Simulation summary

formula	space group	theory	result	expt.
MoHfTaC3	P3m1, trigonal	MACE-MPA-0 (machine-learned potential)	formation energy per atom -0.55 eV/atom	-
Fe	Im-3m, cubic	PET-OMat-S (machine-learned potential)	average volume per atom 11.4 Å³/atom	volume = 11.84 Å³/atom (diffraction)
rock-salt RbF	Fm-3m, cubic	DFT (r2SCAN)	calculated VBM–CBM gap 6.37 eV	band gap = 10.3 eV (NaCl structure)
CdAu2Pt4Li	Pmmm, orthorhombic	DFT (PBE)	lowest zone-center optical phonon frequency (negative if imaginary) 50.61 1/cm	-